DFT results

At the TPSS level, AlB [R-3m] shows a calculated band gap of 0.00 eV. At the MVS level, chalcopyrite CuGaTe2 [I-42d] shows a calculated band gap of 1.61 eV. As measured, it has a band gap of 1.23 eV (chalcopyrite). According to HISS, ZrSnS2Te2 [P3m1] (+0.75% axial strain in the [11-20] direction) has a calculated band gap of 0.00 eV. According to HISS, Ga2PAs [Pmn21] has a calculated band gap of 2.33 eV. Experimentally, Ga2PAs (alloy, F-43m) has a band gap of 2.0 eV (300 K).